Compound & Space group & Case & experimental value & Functional & Remark & Volume [Å³ per atom] \\
\hline
rhombohedral NaIrTe2 (sodium iridium telluride) & R3m & - & - & LDA & - & 25 \\
BeZn3O4 & I-42m & at 7.5 GPa & - & r²SCAN+D3(BJ)-ATM & - & 10 \\
trigonal Ni-Cu-Al compound Ni2CuAl3 & P-3m1 & - & - & HSE06 & - & 12 \\
rhombohedral Mo2O3 (molybdenum oxide) & R-3c & +1.5% [11-20] uniaxial strain & - & HSE06 & - & 10 \\
hexagonal BaCu2Si (barium copper silicide) & P6_3/mmc & - & - & OFR2 & - & 21 \\
Au3Ga3S3Te2Se & P31m & - & - & r²SCAN+D3(BJ) & - & 24 \\
hexagonal RbPdH3 (rubidium palladium hydride) & P6_3/mmc & - & - & HSE06 & - & 17 \\
trigonal HfZrTiS6 (hafnium zirconium titanium sulfide) & P3m1 & -1.5% [11-20] uniaxial strain & - & rVV10 & - & 22 \\
LaYCdZn & P4mm & - & - & WC & - & 25 \\
wurtzite InSb & P63mc & - & InSb (F-43m): volume 33.85 Å³/atom (diffraction) & rev-vdW-DF2 & - & 37 \\
tetragonal LaSc2O4I & P4/mmm & - & - & SCAN & doubtful: the cell isn't fully relaxed & 17 \\
ZrTaGa & Imma & - & - & r²SCAN+SOC & - & 19 \\
cubic Cs2NaTlF6 (cesium sodium thallium fluoride) & Fm-3m & - & - & r2SCAN & - & 18 \\
2H-SiC & P63mc & +2.4% biaxial strain in the (11-20) plane & unstrained SiC (P63mc): volume 10.34 Å³/atom (diffraction) & PBEsol & - & 11 \\
Na5InO4 & P2/m & - & - & SevenNet-l3i5 (machine-learned potential) & - & 14 \\
orthorhombic Zr-Co-Ag compound Zr2Co2Ag & Immm & (001) plane strained biaxially by +0.75% & - & HSE06 & doubtful: it relaxed to a cell whose proportions differ from the given one's by over 8% & 18 \\